MgZn3Se3Te [P3m1] / r2SCAN (remark: without LO-TO splitting) / ω_max(Γ) 306 cm-1
Ag2HgGeSe4 [I-4] / SCAN (remark: doubtful: it includes the strain energy of another functional's geometry) / formation energy from the elements -0.2 eV atom⁻¹
MnZnSe2 [P-4m2] / LDA / magnetic moment per atom 0.0 μB per atom
Ti3Nb3Ir2 [R32] / HSEsol+SOC / computed bandgap energy 0.0 eV
ScN [P42/mnm] / HSE06 / volume per atom 15 Å³/atom; vs observed: ScN (Fm-3m): volume = 10.94 Å³/atom (diffraction)
CsLiZnF6 [P312], under +1.5% shear between [11-20] and [1-100] / r2SCAN (remark: without LO-TO splitting) / ω_max(Γ) 490 cm-1
ScSbNi2O6 [R3], -1.5% (11-20) biaxial strain / evGW0@r2SCAN (remark: not the ground state; doubtful: the step to a band edge, which was taken from another method's bands, may not hold here) / computed bandgap energy 4.4 eV
NbTi3Si4 [Pm] / SevenNet-l3i5 (machine-learned potential) / formation energy from the elements -0.7 eV atom⁻¹
Mo3Mn [Cmmm] / r2SCAN / volume per atom 15 Å³/atom
GdOH [P4/nmm] / LDA / CBM effective mass 0.36 m0
Fe2Pd4CuPt [Cmmm], at 16 gigapascals / EAM (force field) / frequency of the lowest Γ-point optical mode (negative values denote imaginary frequencies) 57.10 cm-1
Sr3CaTe4 [Cmmm] / PBEsol+D3(BJ)-ATM / frequency of the highest optical mode at Γ in the computed cell 187.9 cm-1
Ti2Zr4N3 [Cm] / PET-OMAD-S (machine-learned potential) (remark: without LO-TO splitting) / ω_max(Γ) 560 cm-1
wurtzite-stannite Cu2CdSiSe4, +3% [010] uniaxial strain / M08-SO / computed bandgap energy 3.7 eV
Zn4TeS3 [Pm] / rVV10 / formation energy from the elements -0.7 eV atom⁻¹
Li2CaSi [F-43m] / SCAN / CBM effective mass 0.35 m0
Pb5SeTe4 [R-3m] / HSE12s / computed bandgap energy 1.0 eV
AlAg2InO4 [P-3m1] / SCAN / computed bandgap energy 1.1 eV
L12 Fe3Pt, -1.5% (111) biaxial strain / SCAN / computed bandgap energy 0.0 eV
CaSn4 [I4/mmm] / HSE06 / frequency of the lowest Γ-point optical mode (negative values denote imaginary frequencies) 28.23 cm-1
ZrCo2Sb2 [I4/mmm] / r2SCAN / magnetic moment per atom 0.3 μB per atom
Cu3SbS4 [P-43m], uniaxial strain ∥ [111]: +2.4%, transverse dimensions constant / v2-sregTM / average DOS within approximately ±0.2 eV of the Fermi level 0.283 states/eV per atom
TiVMoSnS8 [P2/m] / HSE06+D3(BJ) / average DOS within approximately ±0.4 eV of the Fermi level 0.216 states/eV per atom / near-E_F spin polarization 76.77 % / largest on-site spin moment 1.480 Bohr magnetons
NiPtAl2 [P4/mmm] / MACE-MPA-0 (machine-learned potential) / formation energy from the elements -0.8 eV atom⁻¹
Ge5C [I-4m2] / PBEsol / ρ × λ parallel to the c axis 85.26 10⁻¹⁶ Ω m²
Ba2SrZnS4 [Cmmm] / r2SCAN+rVV10 (remark: doubtful: it includes the strain energy of another functional's geometry) / formation energy from the elements -1.8 eV atom⁻¹
Hg4SSe3 [P-4m2] / PET-MAD-S 1.6 (machine-learned potential) / formation energy from the elements -0.2 eV atom⁻¹
BaPtF6 [R-3m] / SevenNet-l3i5 (machine-learned potential) / formation energy from the elements -2.4 eV atom⁻¹
β-cristobalite SiO2 [I-42d], +2% [100] uniaxial strain / r2SCAN / frequency of the lowest Γ-point optical mode (negative values denote imaginary frequencies) 118.8 cm-1
CaCoS2O8 [C2/m] / LAK / magnetic moment per atom 0.2 μB per atom
Hg3SbS4 [P-43m] / PBEsol / computed bandgap energy 0.0 eV
SrAgO2 [P4/mmm] / MACE-MPA-0 (machine-learned potential) / compression modulus 82 GPa